Calculated properties

With DFT-r2SCAN, we obtain for WTiO4 (Pmmm) (-1.5% equibiaxial strain in (100)) a density of states within about 0.4 eV of the Fermi level of 0.475 states/eV per atom, an energy relative to the unstrained cell of 6.605 meV/atom and a mean in-plane stress, positive in tension of -6.126 GPa.
Calculations on antifluorite Rb2S (Fm-3m) (-3% equibiaxial strain in (001)) with MACE-MPA-0 (machine-learned potential) yield a lowest optical phonon at the zone centre (negative if imaginary) of 74.73 cm⁻¹.
Calculations on CuPt-ordered Ga0.5Al0.5As (R3m) with HSE06@PBE yield a calculated band gap of 1.38 eV.
Calculations on a two-dimensional crystal of SnO (uniaxial Δa/a0 = +3% at fixed transverse dimensions, with a the shortest lattice vector) with DFT-PBEsol yield a mean electron mass of 0.44 electron masses.
Calculations on AgCu2In (F-43m) (at 6 gigapascals) with DFT-PBEsol yield a volume of 14.4 Å³ per atom.
With DFT-PBE, we obtain for A15 V3Ga (+1% equibiaxial strain in (001)) a volume of 13.8 Å³ per atom.
In experiments on unstrained BiVO4 (Pbcn), the volume is 13.46 Å³/atom (diffraction). Calculations on tetragonal scheelite BiVO4 (I41/a) (+1.5% uniaxial strain along [110]) with DFT-PBEsol yield a volume of 12.7 Å³ per atom.
Calculations on Pb3Ti2SnO9 (Pm) (+2.25% biaxial strain in the (001) plane) with DFT-r2SCAN yield a lattice constant a of 5.867 Å, a lattice constant b of 4.063 Å, a lattice constant c of 8.808 Å, a density of 8.056 g/cm³, a mean distance to the nearest neighbour of 2.032 Å and a shortest distance from Ti to its first shell of neighbours of 1.778 Å.
Calculations on TiAl (P-6m2) (+2% biaxial strain in the (0001) plane) with PET-OMat-S (machine-learned potential) (remark: without LO-TO splitting) yield a top optical phonon of 341 cm⁻¹.
In the lab, MnBi (NiAs type, P63/mmc) shows a = 4.287, c = 6.126 Å (300 K). In the lab, MnBi (hexagonal, P63/mmc) shows a density of 8.8 g/cm³. Calculations on MnBi (P63/mmc) (opposite spins on successive (0001) layers) with DFT-PBE yield a lattice constant a of 4.327 Å, a lattice constant c of 5.746 Å, a density of 9.408 g/cm³ and a mean distance to the nearest neighbour of 2.877 Å.
With GFN1-xTB (tight binding), we obtain for MoSSe (P63mc) (+0.75% equibiaxial strain in (0001)) (remark: doubtful: it relaxed to a cell whose proportions differ from the given one's by over 8%) a calculated smallest direct gap of 1.194 eV.
With DFT-PBEsol, we obtain for ordered Sc0.5Al0.5N (R-3m) a lowest optical phonon at the zone centre (negative if imaginary) of 217.2 cm⁻¹ and a mean electronic relative permittivity of 8.106.
With HSEsol, we obtain for a two-dimensional crystal of Pb3Ge5S3Se5 (lattice fixed to that of Sn3Ge5S3Se5) (remark: doubtful) an ionization potential of 5.36 eV.
Calculations on In2SbCl (Pmn21) (-1% uniaxial strain along [010]) with PET-OMat-S (machine-learned potential) (remark: without LO-TO splitting) yield a top optical phonon of 201 cm⁻¹.
Calculations on Cs6NiCdO2 (P-6m2) (ε_biax = -1.5% in the (10-10) plane, all other strains zero) with DFT-PBEsol yield a largest spin moment on one atom of 1.028 μB.
Calculations on ScAlO3 (Cm) with MACE-MPA-0 (machine-learned potential) yield a lowest optical phonon at the zone centre (negative if imaginary) of 108.4 cm⁻¹.
Calculations on CdZrO3 (R3c) with DFT-r2SCAN (remark: without LO-TO splitting) yield a top optical phonon of 750 cm⁻¹.
With PBE+D3(BJ), we obtain for NaSn2 (Fd-3m) (remark: doubtful) a density of states within about 0.4 eV of the Fermi level of 0.561 states/eV per atom.
Calculations on ordered InGa0.5Al0.5O3 (Cm) ([001], [010] shear strain component = +6.75%) with DFT-PBEsol (remark: doubtful) yield a hole mass (harmonic mean over directions) of 1.892 m_e.
Calculations on AuCu3Sb4 (P2/m) with DFT-PBEsol yield a mean distance from the Sb site to its 6 nearest neighbours of 2.761 Å.
With rVV10, we obtain for ordered W0.25Mo0.75Se0.5Te1.5 (P3m1) a mean electron mass of 0.87 electron masses.
With GFN1-xTB (tight binding), we obtain for corundum-type Ga2O3 ([0001], [1-100] shear strain component = +1.5%) an energy relative to the unstrained cell of 0.053 meV/atom and a shear stress of 0.105 GPa.
With DFT-r2SCAN, we obtain for Ba3SrTa2O9 (P63/mmc) (-1.6% biaxial strain in the (10-10) plane) a mean electron mass of 1.28 electron masses.
With PET-OMat-S (machine-learned potential), we obtain for Ce2Cl3Br3 (Pm) (-1.2% uniaxial strain along [010]) an energy relative to the unstrained cell of 0.310 meV/atom and a uniaxial stress, positive in tension of -0.295 GPa.
With DFT-PBEsol, we obtain for Pb2NbSnO6 (P4mm) an energy of formation of -1.79 eV per atom.
Calculations on GaAlN2 (P-4m2) with DFT-PBE yield a volume of 11.4 Å³ per atom.
Calculations on LaLuAl2O6 (I-42m) (+3% equibiaxial strain in (001)) with DFT-PBE yield an energy relative to the unstrained cell of 16.27 meV/atom and a mean in-plane stress, positive in tension of 7.663 GPa.
With EAM (force field), we obtain for TiW (Pm-3m) (uniaxial strain ∥ [111]: -1.2%) a lowest optical phonon at the zone centre (negative if imaginary) of 248.3 cm⁻¹.
When YZn5 (P6/mmm) is measured, a = 5.185, c = 4.382 Å (diffraction). Calculations on YZn5 (P6/mmm) with DFT-PBE yield a lattice constant a of 5.312 Å, a lattice constant c of 4.196 Å, a density of 6.734 g/cm³ and a mean distance to the nearest neighbour of 2.677 Å.
Calculations on LaYAl2O6 (P4/mmm) ([110], [001] shear strain component = +0.75%) with DFT-PBE yield a mean distance to the nearest neighbour of 2.036 Å, a shortest distance from La to its first shell of neighbours of 2.667 Å and a longest distance from La to its first shell of neighbours of 2.696 Å.
With DFT-PBE, we obtain for Fe9Ni3C5 (P-62m) a volume of 9.1 Å³ per atom.
Calculations on In7GaTeSe7 (P3m1) with DFT (LDA) (remark: doubtful: it includes the strain energy of another functional's geometry) yield an energy of formation of -0.45 eV per atom.